- Fe3Pb [Fm-3m]: DFT (PBEsol) net magnetization 1.66 μB per atom
- Sn2ZrTiO4S2 [I4mm]: DFT-LDA (remark: doubtful) one-third of the trace of the high-frequency dielectric tensor 10.02
- tetragonal TiMgO3 [P4mm, tetragonal], lattice fixed to that of MgHfO3: DFT-LDA (remark: doubtful) calculated electronic band gap 2.18 eV; vs measured: unstrained TiMgO3 (geikielite, R-3): band gap 3.7 eV
- monoclinic Pd3Pt5Si8 [Pm, monoclinic], pressurized to 1.5 GPa: DFT (PBEsol) mean atomic volume 14.7 A^3/atom
- tetragonal ordered In0.5Al0.5Sb [P-4m2, tetragonal], +2.4% strain along [001], no Poisson relaxation: DFT (PBE) E(ε) − E(0) 3.891 meV/atom, longitudinal stress in uniaxial tension (+) or compression (−) 1.511 GPa
- CdHgSTe [R3m], at 1 GPa: Stillinger-Weber (force field) mean atomic volume 28.6 A^3/atom
- tetragonal Sn2Ba3O7 [I4/mmm, tetragonal]: DFT (PBE) formation energy per atom -2.27 eV atom⁻¹
- BaPbZr2O6 [Cm], -0.75% biaxial strain in the (100) plane: DFT-LDA calculated smallest direct gap 3.700 eV
- Pt2Si [P-62m], +1.2% uniaxial strain along [0001]: DFT (PBEsol) average DOS within approximately ±0.2 eV of the Fermi level 0.210 states/eV per atom
- trigonal SnZrHfSe6 [P3m1, trigonal], ε_biax = -1% in the (0001) plane: PBE+D3(BJ) lattice parameter along the a axis 3.725 Å, c 18.29 Å, density 6.514 g/cm³, average nearest-neighbor distance ⟨d_NN⟩ 2.684 Å, smallest first-neighbour distance of hafnium 2.668 Å, longest Hf–X distance (X = first-shell neighbor) 2.669 Å
- tetragonal ZnCoMg2O4 [P4mm, tetragonal]: MACE-MPA-0 (machine-learned potential) (remark: not the ground state) single-crystal elastic constant C44 89.96 GPa
- Cu4FeAs2O10 [P-1]: PBE+U maximum atom-resolved spin moment 4.230 Bohr magnetons
- tetragonal ZnCd2Te3 [I-4m2, tetragonal], uniaxially strained by -2% along [001]: DFT (PBEsol) (remark: without LO-TO splitting) highest Γ-point phonon frequency 174 cm-1
- GaAs, ε_biax = -0.75% in the (001) plane: GFN1-xTB (tight binding) mean atomic volume 23.9 A^3/atom; vs measured: unstrained GaAs (F-43m): volume 22.59 Å³/atom (diffraction)
- orthorhombic ZrMoS4 [Cmmm, orthorhombic]: GFN1-xTB (tight binding) (remark: doubtful: it relaxed to a cell whose proportions differ from the given one's by over 8%) mean atomic volume 21.1 A^3/atom
- orthorhombic PdBaS2 [Imma, orthorhombic]: PBE+rVV10L calculated electronic band gap 0.19 eV
- NiCu5 [P4/mmm]: RPBE formation energy per atom 0.02 eV atom⁻¹
- Pb2ZrTiO6 [P4/mmm]: DFT (PBEsol) formation energy per atom -2.47 eV atom⁻¹
- HfZrCl8 [P2]: MACE-MPA-0+D3(BJ) (machine-learned potential) (remark: without LO-TO splitting) highest Γ-point phonon frequency 388 cm-1
- TiS [P63/mmc], +3% uniaxial strain along [11-20]: DFT (PBEsol) (remark: without LO-TO splitting) highest Γ-point phonon frequency 360 cm-1
- PbSbAsO6 [P312], -2.4% biaxial strain in the (0001) plane: DFT (PBEsol) mean atomic volume 13.5 A^3/atom
- CoNi4Si10 [Immm], +2% biaxial strain in the (010) plane: DFT (PBEsol) mean atomic volume 13.0 A^3/atom
- tetragonal FeMnV2 [P4/mmm, tetragonal]: vdW-DF-cx average DOS within approximately ±0.2 eV of the Fermi level 0.968 states/eV per atom, ⟨v_F⟩ 2.485 10⁵ m/s, spin polarization near the Fermi level 42.01 %, maximum atom-resolved spin moment 0.583 Bohr magnetons
- rhombohedral NbHf4C5 [R-3m, rhombohedral]: DFT (PBE) calculated electronic band gap 0.00 eV
- theta-TaN: DFT (PBEsol) lowest zone-centre optic mode frequency (negative when imaginary) 533.9 cm-1
- orthorhombic Sn8CuAu [C222, orthorhombic], uniaxially strained by +1.6% along [010]: DFT (PBE) (remark: doubtful) average DOS within approximately ±0.2 eV of the Fermi level 0.481 states/eV per atom
- tetragonal In4YN5 [I4/m, tetragonal], ε_biax = +0.75% in the (001) plane: GFN1-xTB (tight binding) (remark: doubtful: the cell isn't fully relaxed) mean atomic volume 7.6 A^3/atom
- Ge3C [C2/m]: PET-OMat-S (machine-learned potential) mean atomic volume 17.3 A^3/atom
- B2 CoAl: DFT (PBE) average DOS within approximately ±0.2 eV of the Fermi level 0.448 states/eV per atom
- trigonal GaIn2AsSb2 [P3m1, trigonal], pressurized to 6 GPa: RPBE (remark: without LO-TO splitting) highest Γ-point phonon frequency 225 cm-1
- monoclinic ordered Sn0.5Ge0.5Se0.5Te0.5 [Pm, monoclinic], uniaxially strained by +1.6% along [010]: HSE06@PBE calculated smallest direct gap 0.900 eV
- L10 CuNi, ε_biax = +1.5% in the (100) plane: EAM (force field) mean atomic volume 11.8 A^3/atom